We ran HSE06 hybrid DFT on Ca₃La₃Al₂GaSi₃ (C2) and found that its mean atomic volume is 26.6 Å³ per atom.

We ran evGW@r2SCAN on ordered Sc₀.₂₅In₀.₂₅Al₀.₅N (C2/m) (+0.8% biaxial strain in the (100) plane) and found that its calculated energy gap is 3.70 eV.

We ran r2SCAN meta-GGA on SbNbO₄ (P2₁/c) and found that its crystallographic density D_x is 5.504 g/cm³, its average nearest-neighbor distance is 1.915 Å, its unit cell dimension a is 7.617 Å, its b is 5.382 Å, its c is 8.363 Å and its conventional unit cell angle β is 101.2 degrees. Experimentally, SbNbO4 (stibiocolumbite, Pna21) has a density of 5.68 g/cm³ (calculated from unit cell, X-ray).

We ran r2SCAN meta-GGA on La₂PtNiZn₄ (Amm2) and found that its electron-phonon coupling strength λ is 0.447 and its electron mean free path (EMFP) at 300 K is 5.121 nm.

When ordered Nb₀.₅Ta₀.₅Mo₂ (Cmmm) is calculated with SevenNet-l3i5 (machine-learned potential), the heat of formation is -0.15 eV atom⁻¹.

When YVO₄ (P2/c) (on the lattice of InVO4) is calculated with r2SCAN meta-GGA, the calculated energy gap is 2.50 eV. Measurements on unstrained YVO4 (I41/amd) find an optical gap of 3.7 eV (powder, 295 K, inflection point of the photoluminescence excitation edge).

We ran HSE06 hybrid DFT on anti-K2NiF4-type Ca₄Bi₂O and found that its unit cell dimension a is 4.738 Å, its c is 16.55 Å, its crystallographic density D_x is 5.310 g/cm³, its average nearest-neighbor distance is 2.716 Å, its shortest Ca–neighbor distance in the first coordination shell is 2.369 Å and its largest Ca–ligand distance in the first coordination shell is 2.705 Å. Experimentally, it has a = 4.719 Å.

When NbPt₂S₆ (C2/m) is calculated with optB88-vdW (remark: doubtful: it includes the strain energy of another functional's geometry), the heat of formation is -0.64 eV atom⁻¹.

We ran r2SCAN+D3(BJ) on hexagonal GaTe (P63/mmc) (+2.4% uniaxial strain along [1-100]) and found that its avg. transverse strain ε_T is -0.514 %.

When MgZnSSe (P63mc) is calculated with r2SCAN meta-GGA, the unit cell dimension a is 4.017 Å, the c is 13.04 Å, the crystallographic density D_x is 3.659 g/cm³ and the average nearest-neighbor distance is 2.395 Å.

We ran r2SCAN meta-GGA on ordered In₀.₂Al₀.₈As₀.₂Sb₀.₈ (R3m) (-0.75% uniaxial strain along [11-20]) and found that its E_strain is 0.424 meV/atom and its axial stress under uniaxial loading (tensile positive) is -0.625 GPa.

We ran r2SCAN+rVV10 on Pt2Mo-type MoNi₂ (-4.5% biaxial strain in the (001) plane) and found that its calculated energy gap is 0.00 eV.

We ran r2SCAN meta-GGA on Sc3AuO6 (P-1) and found that its direction-averaged hole mass m_h (harmonic mean) is 1.761 m_0.

We ran HSE06 hybrid DFT on ordered Lu₂P₀.₅As₀.₅Bi (P2/m) and found that its electronic density of states near the Fermi level (within about 0.2 eV) is 0.110 states/eV per atom.

We ran r2SCAN meta-GGA on CdInAlO₄ (Imma) and found that its heat of formation is -2.16 eV atom⁻¹.

We ran DFT-LDA on FeB-type TiSi (+1% biaxial strain in the (001) plane, other dimensions held) and found that its electronic density of states near the Fermi level (within about 0.2 eV) is 0.321 states/eV per atom.

We ran r2SCAN+D3(BJ) on SrLa₂Te₂F₄ (I4/mmm) and found that its heat of formation is -3.45 eV atom⁻¹.

We ran DFT (PBEsol) on Zr₂Mg (I4/mmm) (on the lattice of Zr2Cd) and found that its frequency of the lowest Γ-point optical mode (negative values denote imaginary frequencies) is 121.1 1/cm, its phonon-limited in-plane resistivity ρ_ab at 300 K is 29.79 uOhm cm, its c-axis resistivity due to electron-phonon scattering at 300 K is 46.70 uOhm cm, its electron-phonon coupling strength λ is 0.487 and its electron mean free path (EMFP) at 300 K is 4.707 nm.

We ran r2SCAN meta-GGA on CoAlSi (P2₁/m) (at 3 GPa) and found that its unit cell dimension a is 4.517 Å, its b is 3.835 Å, its c is 4.807 Å, its crystallographic density D_x is 4.801 g/cm³, its average nearest-neighbor distance is 2.290 Å and its shortest Si–neighbor distance in the first coordination shell is 2.238 Å.

We ran r2SCAN meta-GGA on ordered Sn₀.₂₅Ge₀.₂₅Si₀.₅O₂ (P2/m) and found that its frequency of the lowest Γ-point optical mode (negative values denote imaginary frequencies) is 157.9 1/cm, its average lattice thermal conductivity at 300 K is 32.80 W/m·K and its orientation-averaged phonon thermal conductivity at 300 K for isotopically pure material is 34.10 W/m·K.

When Ba₃As₂ (P-3m1) is calculated with WC, the heat of formation is -1.18 eV atom⁻¹.

When Nb2Pt (I4/mcm) is calculated with HSE06 hybrid DFT (remark: without LO-TO splitting), the maximum zone-center phonon frequency (no LO-TO splitting) is 275 1/cm.

We ran HSE12s on Sc2TiAlC (P4/mmm) and found that its electronic density of states near the Fermi level (within about 0.2 eV) is 0.388 states/eV per atom.

We ran HSE06 hybrid DFT on Ba₄PIBr₄ (Cm) and found that its calculated energy gap is 2.38 eV.